Computed values

Crystal & Space group & Case & measured & Method & Remark & Result \\
\hline
LaClBrI & R3m & - & - & BEEF-vdW & - & volume 37.9 Å³ per atom \\
Y$_3$Au$_2$In & #123 & +2% biaxial strain in the (100) plane & - & DFT-HSE06 & - & lowest optical phonon at the zone centre (negative if imaginary) 42.78 cm⁻¹ \\
HfAgZn$_2$ & #216 & - & - & optB86b-vdW & - & density of states within about 0.2 eV of the Fermi level 0.363 states/eV per atom; mean Fermi velocity 6.716 10⁵ m/s \\
Ta2MnVPt4 & Cmmm & - & - & DFT-r2SCAN & - & volume 15.2 Å³ per atom \\
vacancy-ordered double perovskite Rb$_2$ZrCl$_6$ & - & - & volume = 29.29 Å³/atom (diffraction) & DFT-r2SCAN & - & volume 29.5 Å³ per atom \\
YCuOSe & #129 & - & - & DFT (LDA) & - & hole mass (harmonic mean over directions) 0.509 m_e \\
FeB & #187 & - & - & DFT (LDA) & - & lowest optical phonon at the zone centre (negative if imaginary) 593.5 cm⁻¹ \\
TiPt$_2$In & #225 & on the lattice of TiNi2In & - & DFT-PBEsol & without LO-TO splitting & highest zone-center phonon frequency 263 cm⁻¹ \\
MgIn2P2 & P63/mmc & - & - & DFT-r2SCAN & - & density 4.595 g/cm³; mean distance to the nearest neighbour 2.637 Å; lattice constant a 3.937 Å; lattice constant c 17.00 Å; mean distance from the Mg site to its 6 nearest neighbours 2.767 Å \\
Cs2ZnCl2F3 & Cmmm & - & - & HSE03 & doubtful: the cell and its end members may not have kept one structure & energy of mixing from Cs2ZnF5 and Cs2ZnCl5 in the P4/mmm structure -77.92 meV/atom \\
Rh$_4$Sn$_3$Pb$_5$ & #215 & - & - & SevenNet-l3i5 (machine-learned potential) & - & lowest optical phonon at the zone centre (negative if imaginary) 29.74 cm⁻¹ \\
Sc2ZrCu3 & P4/mmm & - & - & DFT-r2SCAN & - & density 6.034 g/cm³; mean distance to the nearest neighbour 2.803 Å; lattice constant a 3.215 Å; lattice constant c 9.900 Å; mean distance from the Cu site to its first shell of neighbours 2.956 Å \\